MACE-MPA-0 (machine-learned potential) gives CuInSnTe₄ (I4̄, No. 82) an E_form of -0.25 eV per atom.
HSE predicts that LiZn2AlO4 (I-42m) has a computed smallest valence-to-conduction band gap at the same k-point of 4.301 eV and a hole effective mass m_h* harmonically averaged over directions of 1.030 m0.
r²SCAN gives RbAlPH (P6₃mc, No. 186) (-1.5% biaxial strain in the (0001) plane) a lowest zone-center optical phonon frequency (negative if imaginary) of 63.60 cm⁻¹.
revTPSS gives Cs₃AuBr₂ (I4/mmm, No. 139) a cell volume per atom of 50.0 Å³ per atom.
r²SCAN gives WMoN (C2/m, No. 12) a length of lattice vector a of 10.19 Å, a unit-cell parameter b of 2.877 Å, a lattice parameter c of 4.982 Å, a density ρ of 13.55 g cm⁻³, a ⟨d_NN⟩ of 2.151 Å and a β (conventional cell) of 99.46 degrees.
GGA-PBEsol predicts that LaPdGa₂Si (Imm2, No. 44) has a lowest zone-center optical phonon frequency (negative if imaginary) of 48.63 cm⁻¹, an electron-phonon coupling constant λ of 0.347 and a mean free path l_e of conduction electrons at room temperature of 8.493 nm.
MS0 predicts that PtSe₂ (Pnnm, No. 58) has a density of states within about 0.2 eV of the Fermi energy of 0.449 states/eV per atom.
r²SCAN gives GaAlAsSb (P3m1) (at 6 GPa) (remark: without LO-TO splitting) a highest optical phonon frequency at Γ of 364 cm⁻¹.
r²SCAN gives MnFe₂Ni (I4/mmm, No. 139) (remark: doubtful: it relaxed to a cell whose proportions differ from the given one's by over 8%) a density of states within about 0.2 eV of the Fermi energy of 0.723 states/eV per atom, an average band velocity magnitude at E_F of 3.796 10⁵ m/s, a spin polarization near the Fermi level of -53.17 % and a maximum site-projected spin moment of 3.536 μB.
HSEsol predicts that L12 VCo₃ has a cell volume per atom of 10.1 Å³ per atom. Measurements on VCo3 (P6/mmm) find a volume of 11.21 Å³/atom (diffraction).
r²SCAN predicts that Nb₂Ni (I4/mcm, No. 140) has a density ρ of 8.689 g cm⁻³, a ⟨d_NN⟩ of 2.565 Å, a length of lattice vector a of 6.205 Å, a lattice parameter c of 4.855 Å and a ⟨d⟩ from the Ni site to its 10 NNs of 2.592 Å.
r²SCAN gives Mo₂Si (P4/nmm, No. 129) (on the lattice of Ti2Si) an out-of-plane (c-axis) ρλ product of 33.53 10⁻¹⁶ Ω m².
HSE gives AgSbS (Pmn2₁, No. 31) a lowest zone-center optical phonon frequency (negative if imaginary) of 33.28 cm⁻¹.
PBEsol+D3(BJ)+U gives Cd₄SSeTe₂ (I4̄2m, No. 121) a hole effective mass m_h* harmonically averaged over directions of 0.150 m0.
r²SCAN predicts that half-Heusler HfPtGe (F4̄3m, No. 216) has a lowest zone-center optical phonon frequency (negative if imaginary) of 172.2 cm⁻¹, an orientation-averaged phonon thermal conductivity at room temperature of 18.64 W/m·K and a directionally averaged lattice thermal conductivity at room temperature without isotope scattering of 19.22 W/m·K.
HISS+SOC gives Ta₂NbCN₂ (Pm, No. 6) (+1.5% shear strain between [100] and [010]) a density of states within about 0.2 eV of the Fermi energy of 0.162 states/eV per atom, a strain energy of 1.417 meV per atom and a shear stress of 2.626 GPa.